DFT results

Zr3Ti3GaSb2 in P-62m, neutral Zr vacancy, 27-atom cell
functional: r2SCAN
mean outward shift of the defect site's first shell of neighbours: -0.024 Å
largest shift of a host atom: 0.088 Å

Ga5Al3Te3Se5 in P3m1, substitutional In impurity at the Ga site (InGa) (site 4 of 5), on 1 of 15 sublattice sites
functional: PBEsol+D3(BJ)
calculated widest gap near the Fermi level: 0.576 eV
calculated gap between filled and empty levels: 0.576 eV

CaFe2SiP, (100) slab, t ≈ 8 Å, outermost Ca atoms replaced with Y
functional: HSE06
remark: doubtful: the cells may differ in a second way, such as a distortion that only some of them made, so their differences needn't come from the stated change
density of states within about 0.2 eV of the Fermi level: 0.189 states/eV per atom
spin polarisation near the Fermi level: 39.16 %
largest spin moment on one atom: 2.627 μB

Nb3Ru in Immm, (010) surface, 9.0 Å film
functional: r²SCAN+SOC
density of states within about 0.2 eV of the Fermi level: 0.815 states/eV per atom

Sb4Te3 in R-3m, substitutional Hf impurity at the Sb site (HfSb) (6-fold site), on 1 of 16 sublattice sites
functional: r2SCAN
lattice constant a: 4.307 Å
mean distance from the doped site to its 6 nearest neighbours: 2.916 Å
change in volume per atom: 0.438 %

MgCo2O3 in Immm
functional: PBEsol
remark: not the ground state
density of states within about 0.4 eV of the Fermi level: 0.906 states/eV per atom
largest spin moment on one atom: 2.554 μB

LaWB4 in Cmmm
functional: r2SCAN
formation energy: -0.5 eV per atom

ordered Sn0.125Ge0.3125Si0.5625 in P1
functional: r2SCAN
lattice constant a: 3.990 Å
lattice constant b: 8.941 Å
lattice constant c: 10.56 Å

Ti5Cu in Cmmm
functional: HSE06
density of states within about 0.4 eV of the Fermi level: 0.940 states/eV per atom

Ba2SrReO6(010) slab in C2/m, t_film = 8.9 Å
functional: HSE03
calculated band gap: 0.0 eV

SrAg2Zn(11-20) slab in R3m, t_film = 6.8 Å
functional: LDA
remark: doubtful: the cells may differ in a second way, such as a distortion that only some of them made, so their differences needn't come from the stated change
work function: 2.7 eV

HgMnO3 in R-3, neutral H interstitial (H_i), 30 atoms/cell
functional: r²SCAN-L
net spin moment of the cell: 1 μB
largest spin moment on one atom: 3.459 μB

Na2CdSnCl6 in R3, substitutional S impurity at the Cl site (SCl) (site 1 of 2), on 1 of 24 sublattice sites
functional: r²SCAN+D3(BJ)-ATM
remark: doubtful: it includes the strain energy of another functional's geometry
substitution energy: 2.2 eV

bismuth orthoniobate(010) slab in C2/c, t_film = 16.8 Å
functional: HISS+SOC
ionization potential: 8.7 eV

Cd2SnPbPAs3 in P1
functional: r2SCAN
shear modulus (Hill average): 24.35 GPa
Young's modulus (Hill average): 63.50 GPa
energy of mixing from Cd2Sn2PAs3 and Cd2Pb2PAs3 in the C2 structure: 0.273 meV/atom
Poisson's ratio (Hill average): 0.304
longitudinal speed of sound in a polycrystal: 3.832 km/s
transverse speed of sound in a polycrystal: 2.034 km/s

CaScCuSe3 in P21/m
functional: HSE06
calculated widest gap near the Fermi level: 1.275 eV
calculated gap between filled and empty levels: 1.275 eV

Co2AgCu2 in P3m1, substitutional Zn impurity at the Co site (ZnCo) (site 4 of 4), 25% Zn doping
functional: rMS-RPBEl
density of states within about 0.4 eV of the Fermi level: 0.506 states/eV per atom
spin polarisation near the Fermi level: -39.82 %
net spin moment of the cell: 5.214 μB
largest spin moment on one atom: 1.829 μB

SnPbCd2Br4I4 in P-1
functional: rev-vdW-DF2
remark: doubtful: it includes the strain energy of another functional's geometry
formation energy: -1.0 eV per atom

SrBaCdPbTe4 in P-1
functional: PBEsol
remark: doubtful
hole mass (harmonic mean over directions): 0.506 m_e

HfZrAs2S2 in C2
functional: HISS
density of states within about 0.4 eV of the Fermi level: 0.101 states/eV per atom

YbBr2 in Pnnm
functional: PBEsol
volume: 31 Å³ per atom
measured: volume = 33.46 Å³/atom (diffraction)

ordered Pt2Ge0.2Si0.8 in P-1, substitutional Ga impurity at the Si site (GaSi) (site 2 of 2), on 1 of 8 sublattice sites
functional: r2SCAN
substitution energy: 0.3 eV

LaFeAl2O6 in R3, F substituting for O (site 1 of 2), 16.7% F
functional: LDA+U
remark: not the ground state
net spin moment of the cell: 4 μB
largest spin moment on one atom: 3.691 μB

Ba2La2NiTe2O12 in R-3, neutral O vacancy (next to 1 Te), 38-atom cell
functional: PBEsol
net spin moment of the cell: 4 μB
largest spin moment on one atom: 1.545 μB